First-principles data

| Formula | Space group | System | observed | Theory | Remark | Result |
|---|---|---|---|---|---|---|
| PdGe (palladium germanide) | P6_3/mmc | - | PdGe (Pnma): volume = 15.75 Å³/atom (diffraction) | PET-OMAD-S (machine-learned potential) | - | volume per atom 16.5 Å3/atom |
| Ca-Au-Sn compound CaAu2Sn7 | I4/mmm | - | - | r²SCAN | - | theoretical density 8.005 g/cm³; ⟨dNN⟩ 2.998 angstrom; cell length a 4.702 angstrom; lattice parameter c 23.74 angstrom; mean Au-site bond distance (CN = 8) 2.917 angstrom |
| Li-V-Rh-Tl compound LiVRhTl | F-43m | - | - | PET-OMat-S+D3(BJ) (machine-learned potential) | without LO-TO splitting | highest-frequency Γ mode without LO–TO splitting 414 cm-1 |
| MnPb4 | Fmmm | -2% biaxial strain in the (001) plane | - | r²SCAN | not the ground state | first-shell Pb bond distance (max.) 3.517 angstrom; out-of-plane strain normal to (001) 1.288 % |
| InAl2GaP3As | Pm | - | - | r2SCAN+D3(BJ) | doubtful: it includes the strain energy of another functional's geometry | formation energy from the elements -0.54 eV atom⁻¹ |
| CdMnSe2 (cadmium manganese selenide) | Cm | (001)-plane biaxial strain: +0.8% | - | GGA-PBEsol | - | average electron effective mass 0.15 m₀ |
| Ta4Nb2C3 (tantalum niobium carbide) | P3m1 | - | - | PET-OMat-S (machine-learned potential) | - | B0 225 GPa |
| Nb-Pt-Pb compound NbPtPb | P-62m | - | - | PET-OMAD-S (machine-learned potential) | - | B0 154 GPa |
| Ru-Pt-Ag compound RuPt6Ag3 | P3m1 | - | - | AM05 | - | density of electronic states g(E) within roughly 0.2 eV on either side of the Fermi level 1.005 states/eV per atom |
| C6H6Cl6FeO9Ru2 | P-1 | at 1 GPa | - | HSE06 | - | net spin moment 0.13 μB per atom |
| AlB4Sb3P2 | Fmm2 | - | - | r2SCAN+rVV10 | - | volume per atom 20.1 Å3/atom |
| Ta8N | P42/mnm | - | - | GGA-PBEsol | - | theoretical density 16.54 g/cm³; ⟨dNN⟩ 2.409 angstrom; cell length a 9.551 angstrom; lattice parameter c 3.217 angstrom; average first-shell bond length around the Ta site 2.732 angstrom |
| Zn5HgSe3Te3 | P3m1 | - | - | GGA-PBEsol | doubtful: the gap is so narrow that the bands may be inverted | hole eff. mass (directional harmonic avg.) 0.124 m₀ |
| Ta-Cr-Fe compound Ta4CrFe3 | I4/mmm | - | - | GGA-PBEsol | - | net spin moment 0.21 μB per atom |
| Au15AgSn4 | P4/mmm | - | - | SG4 | - | density of electronic states g(E) within roughly 0.4 eV on either side of the Fermi level 0.355 states/eV per atom |
| NbVSSe3 | P3m1 | - | - | LDA | - | net spin moment 0.00 μB per atom |